{"compound": "Cu₄ZnCdAl₂Te₈", "space_group": "No. 38", "method": "r2SCAN-L", "calculated band-gap energy [eV]": 0.00}
{"compound": "Rh₂InP(100) surface", "space_group": "No. 59", "system": "t_film = 5.3 Å", "method": "HSE06", "density of states within about 0.2 eV of the Fermi energy [states/eV per atom]": 0.326}
{"compound": "half-Heusler ZrNiGe", "method": "MS-PBEl", "V/N [Å³ per atom]": 16.7}
{"compound": "zirconium titanate", "space_group": "No. 125", "method": "HSE06", "calculated band-gap energy [eV]": 4.58, "observed": "ZrTiO4 (alloy, Pbcn): band gap 3.65 eV (diffuse reflectance at room temperature)"}
{"compound": "Ti2GeN", "space_group": "R-3m", "method": "LDA", "remark": "doubtful: it includes the strain energy of another functional's geometry", "formation energy from the elements [eV per atom]": -1.43}
{"compound": "Cu₄ScInAl₂Se₈", "space_group": "No. 38", "method": "PET-MAD-S 1.6 (machine-learned potential)", "formation energy from the elements [eV per atom]": -0.80}
{"compound": "Heusler TiCo₂Al", "space_group": "No. 225", "system": "tungsten at the aluminum position, 1/8 substitution", "method": "PET-OMat-S (machine-learned potential)", "substitutional energy [eV]": 2.47}
{"compound": "NbCo₃Ni₃Al", "space_group": "No. 38", "method": "PBEsol", "lattice parameter a [Å]": 4.095, "unit cell dimension b [Å]": 5.040, "lattice parameter c [Å]": 8.813}
{"compound": "RuGeSi(001) surface", "space_group": "No. 129", "system": "t_film = 16.1 Å", "method": "PBEsol", "work function Φ [eV]": 4.77}
{"compound": "SnGe2SiSe8", "space_group": "P-4", "system": "neutral Sn interstitial, 48-atom cell, from the pure elements", "method": "PBEsol", "energy of formation [eV]": 0.38}
{"compound": "Ti4AgZn", "space_group": "P4/mmm", "method": "PET-OMat-S (machine-learned potential)", "VRH shear modulus G [GPa]": 48.95, "E_VRH [GPa]": 127.0, "elastic constant C11 [GPa]": 167.5, "elastic constant C12 [GPa]": 49.33, "elastic constant C13 [GPa]": 91.72, "elastic constant C33 [GPa]": 140.8}
{"compound": "CrGeO₄", "space_group": "No. 109", "method": "WC", "density of states within about 0.4 eV of the Fermi energy [states/eV per atom]": 0.204, "spin polarization near the Fermi level [%]": 99.75, "maximum atom-resolved spin moment [μB]": 1.828}
{"compound": "Ti5Mo", "space_group": "P-1", "system": "(001) surface, 13.2 Å film", "method": "optPBE-vdW", "density of states within about 0.2 eV of the Fermi energy [states/eV per atom]": 1.560}
{"compound": "TaFe", "space_group": "No. 221", "system": "niobium at the tantalum position, 1/16 substitution", "method": "PET-OMat-S (machine-learned potential)", "substitutional energy [eV]": 0.28}
{"compound": "beta-LiSn(001) surface", "space_group": "No. 141", "system": "t_film = 4.3 Å", "method": "optB88-vdW", "work function Φ [eV]": 3.83}
{"compound": "MgHg2SSe2", "space_group": "Cmc21", "system": "(010) surface, 10.9 Å film", "method": "r2SCAN", "CBM depth below vacuum [eV]": 4.55}
{"compound": "MgRh₂Si", "space_group": "No. 123", "system": "neutral magnesium vacancy, 32-atom supercell", "method": "r2SCAN", "greatest distance moved by any host atom [Å]": 0.132}
{"compound": "In₂AlBSb₄(010) surface", "space_group": "No. 8", "system": "t_film = 6.4 Å", "method": "HSE06", "remark": "doubtful", "calculated E_g (direct) [eV]": 0.399}
{"compound": "Cr₂Sn₃Si", "space_group": "No. 5", "method": "PET-OMat-S (machine-learned potential)", "remark": "not the ground state; doubtful: it relaxed to a cell whose proportions differ from the given one's by over 8%", "V/N [Å³ per atom]": 20.2}
{"compound": "SrPdRuGe₂(100) surface", "space_group": "No. 119", "system": "t_film = 4.2 Å", "method": "PET-MAD-S 1.6 (machine-learned potential)", "surface formation energy [J/m2]": 1.26}
{"compound": "YAg₈Al₄", "space_group": "No. 12", "system": "thallium at the aluminum position, 1/8 substitution", "method": "HSE06", "density of states within about 0.4 eV of the Fermi energy [states/eV per atom]": 0.286}
{"compound": "In2GaSe3", "space_group": "C2/m", "system": "neutral Ga-on-In antisite (next to 1 In and 3 Se), 36-atom cell", "method": "HSE03", "calculated maximum bandgap in the neighbourhood of the Fermi energy [eV]": 1.522, "calculated E_gap (HOMO-LUMO) [eV]": 1.522}
{"compound": "W₂MoAl", "space_group": "No. 40", "system": "niobium at the molybdenum position, 1/8 substitution", "method": "PET-OMat-S (machine-learned potential)", "substitutional energy [eV]": 0.02}
{"compound": "GaAlN2", "space_group": "Cm", "system": "neutral N vacancy (site 3 of 6), 36-atom cell", "method": "r2SCAN", "remark": "doubtful: two programs disagree under PBEsol", "total spin moment per cell [μB]": 0.999}